Formula, Space group, System, Method, Remark, Ionization potential [eV], lab value
stishovite (SiO2), P42/mnm, "(001) surface, 4.0 Å film", DFT (PBEsol), -, 6.95, SiO2 (amorphous): ionisation energy = 9.4 eV
ordered Hf₀.₅Ti₀.₅S₂, P2/m, "isolated sheet, N = 2 layers", DFT (LDA), -, 6.22, -
tetragonal tin(II) oxide, -, "isolated sheet, N = 3 layers", PBE+D3(BJ), -, 4.29, "SnO (P4/nmm): ionisation energy = 4.65 eV (film, p-type, measured in air, photoelectron spectroscopy in air)"
Al4GeO8, C2/m, "(001) surface, 22.7 Å film", PBE0@PBE, -, 8.36, -
tetragonal WO3, P4/ncc, "(100) surface, 10.5 Å film", DFT (PBEsol), -, 8.62, -
LiBGeO4, I-4, "(100) surface, 4.6 Å film", HSE06@PBE, -, 8.31, -
In₅GaTe₂Se₄, -, isolated sheet, DFT (PBEsol), doubtful, 5.53, -
GaAs (gallium monoarsenide), R3̄m, "(0001) face, thickness t = 6.7 Å", PBEsol+D3, -, 4.56, GaAs (F-43m): ionisation energy = 5.5 eV (photoemission threshold)
w-BN, P63mc, "(11-20) surface, 6.4 Å film", HSE06@PBE, -, 7.36, -
Tl₃AsSe₃ (thallium arsenic selenide), R3m, "(112̄0) face, thickness t = 14.6 Å", DFT (PBEsol), -, 4.63, -
24H-cadmium diiodide, -, "isolated sheet, N = 2 layers", PBE+D3(BJ), -, 6.25, -
(010) Ga₃AlP₂As₂ surface, Cm, thickness t = 3.9 Å, HSE06@PBE, -, 5.91, -
(010) In₂GaSb₃ surface, Imm2, thickness t = 20.3 Å, LAK, -, 4.59, -
RbAlO₂ (rubidium aluminate), Pna2₁, "(010) face, thickness t = 11.9 Å", DFT (PBE), -, 4.51, -
Ga2PSb, -, "(11-20) film, about 8 Å thick, with As for the outermost Sb", DFT (PBE), -, 5.15, -
2H-WS2, P63/mmc, "sheet, 4 layers", rev-vdW-DF2, -, 5.39, "WS2 (R3m): ionisation energy = 5.74 eV (film, 1 layer)"
(100) KC surface, Immm, thickness t = 7.0 Å, PBE+D3, -, 3.84, -
Si₃H, P3̄m1, "isolated sheet, 1 monolayer", DFT (LDA), -, 4.71, -
(101̄0) Cd₃MgZn₂O₆ surface, P31m, thickness t = 5.1 Å, DFT (PBEsol), -, 5.99, -
β-indium(II) selenide, P6₃/mmc, "isolated sheet, 1 monolayer", r2SCAN+D3(BJ), -, 6.24, -
ordered In₀.₂₅Ga₀.₇₅Se, P2₁/m, "isolated sheet, N = 2 layers", r2SCAN+D4, -, 5.83, -
MgO (magnesium monoxide), -, "(001) face, thickness t = 8.4 Å", PBE0@PBE, -, 6.89, MgO (Fm-3m): ionisation energy = 6.7 eV (MIES)
SbAsO₄, P2₁/m, "isolated sheet, 1 monolayer", PBEsol+D3(BJ), -, 6.49, -
(112̄0) Cd₂HgSeTe₂ surface, P3m1, thickness t = 6.8 Å, DFT (r2SCAN), -, 5.50, -